Computed values

CaRhBi2 (Cmcm, No. 63) | r2SCAN+rVV10 | volume: 26.9 Å³/atom
wurtz-kesterite Li2ZnSnS4 | r2SCAN+rVV10 | volume: 21.1 Å³/atom
Nb8CrRh23 (P4/mmm) | r2SCAN | volume: 14.5 Å³/atom
Sc6GeTe5 (P-62m, No. 189) | r2SCAN | volume: 25.1 Å³/atom
PbCd7Zn8Se8S8 (P1, No. 1) | r2SCAN | volume: 24.3 Å³/atom
Eu2Zn2P3 (C2/m) | r2SCAN+rVV10 | volume: 20.4 Å³/atom; vs measured: volume = 21.38 Å³/atom (200 K, diffraction)
LaBi15O24 (P1) | r2SCANh | volume: 18.0 Å³/atom
NaCd2InTe4 (I-42m, No. 121) | r2SCAN+rVV10 | volume: 36.0 Å³/atom
ordered CdTe0.2Se0.8 (Imm2, No. 44) | r2SCAN+rVV10 | volume: 29.5 Å³/atom
Ag32Sn7MoSe32 (Cm) | r2SCAN+rVV10 | volume: 24.2 Å³/atom
monazite-type TbPO4 | r2SCAN | volume: 11.4 Å³/atom; vs measured: TbPO4 (I41/amd): volume = 12.13 Å³/atom (diffraction)
Li3Ir (Fm-3m, No. 225) | r2SCAN | volume: 13.0 Å³/atom
ordered AgAlSe0.125S1.875 (C2, No. 5) | r2SCAN | volume: 21.4 Å³/atom
Cu3Co9O16 (C222, No. 21) | r2SCAN+U | volume: 9.3 Å³/atom
RaAl2O4 (P6322, No. 182) | r2SCAN+rVV10 | volume: 15.3 Å³/atom
BaDyCuTe3 (Cmcm, No. 63) | r2SCAN+rVV10 | volume: 30.9 Å³/atom
ordered AgIn0.5Ga0.5Se2 (I-4, No. 82) | r2SCAN+rVV10 | volume: 26.1 Å³/atom
Y16NiW7O48 (P1, No. 1) | r2SCAN | volume: 12.9 Å³/atom
Ca3CuZr4(AsO4)8 (Fmm2, No. 42) | B3LYP | volume: 12.4 Å³/atom
(SF6)7(SeF6) (Im-3m, No. 229) | rev-vdW-DF2 | volume: 14.5 Å³/atom
half-Heusler ScRhTe | r2SCAN | volume: 20.6 Å³/atom
chalcopyrite MgSnAs2 (I-42d) | r2SCANh | volume: 27.4 Å³/atom
EuOI (P4/nmm, No. 129) | r2SCAN+rVV10 | volume: 24.5 Å³/atom; vs measured: volume = 24.41 Å³/atom (diffraction)
β-GaSe (P63/mmc, No. 194) | optB86b-vdW | volume: 25.0 Å³/atom; vs measured: volume = 24.24 Å³/atom (diffraction)
Ti2VO4 (C2/m, No. 12) | r2SCAN+U | volume: 11.2 Å³/atom
Tm2PdAs (P21/m, No. 11) | r2SCAN | volume: 21.5 Å³/atom
Mo3N2 (C2/m) | r2SCAN | volume: 11.2 Å³/atom
Ti5Sn2C3 (R-3m, No. 166) | r2SCAN+rVV10 | volume: 13.8 Å³/atom
Y3Ir2In3 (P-62m, No. 189) | r2SCAN | volume: 22.9 Å³/atom
mitrofanovite Pt3Te4 (R-3m, No. 166) | vdW-DF-cx | volume: 23.3 Å³/atom; vs measured: volume = 23.21 Å³/atom (diffraction)
TbPt7Ge2 (I4/mmm, No. 139) | r2SCAN | volume: 16.9 Å³/atom
MnP-type NiSi | r2SCAN+rVV10 | volume: 11.8 Å³/atom; vs measured: volume = 12.09 Å³/atom (diffraction)